Simulation summary

According to HSE06, LaGeAl (space group P6_3/mmc, no. 194) has an E_form of -0.80 eV atom⁻¹.
At the r2SCAN+D3(BJ) level, Pt2ZrTiS4Se4 (space group C2/m) shows a lowest zone-centre optic mode frequency (negative when imaginary) of -155.0 cm^-1.
At the PBEsol level, InGaBP3 (space group P3m1, no. 156) shows an incompressibility of 88 GPa.
According to r2SCAN, Fe6SnSi (space group P4/mmm) (remark: doubtful: it relaxed to a cell whose proportions differ from the given one's by over 8%) has an elastic constant C13 of 144.1 GPa, an elastic constant C33 of 147.4 GPa, an elastic constant C44 of 119.0 GPa, a largest atomic spin magnetic moment of 2.753 μB, a Poisson's ratio (Hill) of 0.404 and a polycrystalline P-wave velocity of 4.950 km/s.
At the PBEsol level, SrCu3Ag2 (space group P6/mmm) (remark: without LO-TO splitting) shows a maximum zone-center phonon frequency (no LO-TO splitting) of 227 cm^-1.
At the r2SCAN level, Na2TlPSe4 (space group I-42m) shows a lowest zone-centre optic mode frequency (negative when imaginary) of 24.38 cm^-1, a mean electronic dielectric constant ε∞ of 5.255, a n_avg (long-wavelength limit, mean over directions) of 2.292 and a signed birefringence (nε − nω) of 0.151.
According to TM, Be3ZnS2Se2 (space group R3m, no. 160) has an electron band mass of 0.38 mₑ.
At the r2SCAN level, VCoSi (space group F-43m, no. 216) (remark: doubtful) shows a directional harmonic mean hole mass ⟨1/mh*⟩⁻¹ of 0.727 mₑ.
According to WC, TiRh2Zn (space group Fm-3m, no. 225) has a mean density of states in a window of roughly ±0.2 eV centred on EF of 0.163 states/eV per atom and a mean Fermi velocity ⟨vF⟩ of 4.400 10⁵ m/s.
At the revTPSS level, TaP (tantalum monophosphide) (space group I4_1md, no. 109) (uniaxially strained by -1.2% along [001]) shows a calculated E_gap of 0.00 eV. In the lab, unstrained TaP (I41md) shows a band gap of 0 eV (metallic, no gap).
At the r2SCAN+D3(BJ) level, LuOH (space group R-3m) shows an electron band mass of 0.72 mₑ.
According to r2SCAN, half-Heusler HfIrSb (space group F-43m, no. 216) has a directional harmonic mean hole mass ⟨1/mh*⟩⁻¹ of 0.286 mₑ.
According to r2SCAN, CaZrF6 (calcium zirconium hexafluoride) (space group R-3, no. 148) (constrained to the CaTiF6 lattice) (remark: without LO-TO splitting) has a maximum zone-center phonon frequency (no LO-TO splitting) of 624 cm^-1. As measured, unstrained CaZrF6 (Fm-3m) has a highest zone-centre phonon of 637 cm⁻¹ (powder, 295 K, micro-Raman).
According to PBEsol+U, LaLuCu2O2Se2 (space group P4mm, no. 99) has a mean electronic dielectric constant ε∞ of 8.057 and a n_avg (long-wavelength limit, mean over directions) of 2.838.
At the SevenNet-0 (machine-learned potential) level, In3GaO6 (space group R3) shows a cell volume per atom of 12.4 Å^3/atom.
At the r2SCAN level, Te (tellurium) (space group P3_121, no. 152) (0.5 GPa) shows an elastic constant C33 of 67.61 GPa, an elastic constant C44 of 28.82 GPa, a Poisson's ratio (Hill) of 0.228, a polycrystalline P-wave velocity of 2.559 km/s, a transverse sound velocity vt of the polycrystalline aggregate of 1.518 km/s and a Debye temperature (elastic) of 153.1 K. Experiment gives Te (P3121) at ambient pressure a C44 of 31.8 GPa (single crystal) and a Debye temperature of 153 K (low-temperature value). Experiment gives Te (P3221) at ambient pressure a transverse speed of sound of 1.41 km/s (polycrystal, 98% dense, ultrasonic pulse-echo). Experiment gives Te (hexagonal, P3121) at ambient pressure a Poisson's ratio of 0.33 and a longitudinal speed of sound of 2610 m/s (293 K). Experiment gives Te (trigonal, P3121) at ambient pressure a C33 of 70.8 GPa (single crystal, 298 K).
According to HISS, Ca2Si (dicalcium silicide) (space group Fm-3m, no. 225) has a cell volume per atom of 30.8 Å^3/atom.
At the r2SCAN level, InScB2N4 (space group I-42m) (remark: without LO-TO splitting) shows a maximum zone-center phonon frequency (no LO-TO splitting) of 865 cm^-1.
At the PET-MAD-S 1.6 (machine-learned potential) level, B6N2P2SbAs (space group P1) shows an incompressibility of 156 GPa.
According to PET-OMat-S (machine-learned potential), AgZnInS3 (space group Cm, no. 8) has an incompressibility of 56 GPa.
At the r2SCAN level, MgCd2O3 (space group P-3m1) shows an elastic constant C33 of 270.0 GPa, an elastic constant C44 of 64.19 GPa, a Poisson's ratio (Hill) of 0.308, a polycrystalline P-wave velocity of 5.910 km/s, a transverse sound velocity vt of the polycrystalline aggregate of 3.111 km/s and a Debye temperature (elastic) of 453.9 K.
According to PET-OMAD-S (machine-learned potential), Hf2GaAl3 (space group R-3m, no. 166) (remark: without LO-TO splitting) has a maximum zone-center phonon frequency (no LO-TO splitting) of 474 cm^-1.
According to PBEsol, VZrCN (space group R3m, no. 160) has a cell volume per atom of 10.4 Å^3/atom.
At the AM05 level, AgCu (space group P4/mmm) shows a mean density of states in a window of roughly ±0.2 eV centred on EF of 0.286 states/eV per atom, a mean Fermi velocity ⟨vF⟩ of 10.03 10⁵ m/s, a shear modulus (VRH average) of 44.06 GPa, a polycrystalline Young's modulus (Hill) of 119.2 GPa, an elastic constant C11 of 210.0 GPa and an elastic constant C12 of 81.03 GPa.
At the r2SCAN+D3(BJ) level, Zr3TiP2Se4 (space group Pm) shows an E_form of -1.50 eV atom⁻¹.
According to r2SCAN, GaInF4 (space group C2/c, no. 15) has an E_form of -2.56 eV atom⁻¹.
At the LDA level, Zn4SeS2Te (space group Pmm2, no. 25) shows an E_form of -0.51 eV atom⁻¹.
According to LDA, InGaAlSb3 (space group Cm) has a directional harmonic mean hole mass ⟨1/mh*⟩⁻¹ of 0.063 mₑ.
According to optB86b-vdW, YHf2 (space group R-3m, no. 166) has a mean density of states in a window of roughly ±0.2 eV centred on EF of 1.226 states/eV per atom and a mean Fermi velocity ⟨vF⟩ of 2.844 10⁵ m/s.
At the PET-OMat-S (machine-learned potential) level, MgZn3S2SeTe (space group Pm, no. 6) shows an E_form of -0.77 eV atom⁻¹.
According to LDA, V3Mo5 (space group P4/mmm, no. 123) (16 GPa) (remark: doubtful: the average over energy may be far from the value at the Fermi level itself, and can even change the other way) has a mean density of states in a window of roughly ±0.2 eV centred on EF of 0.532 states/eV per atom.
At the LDA level, Ta2GaC (space group R3m) (remark: doubtful: it includes the strain energy of another functional's geometry) shows an E_form of -0.57 eV atom⁻¹.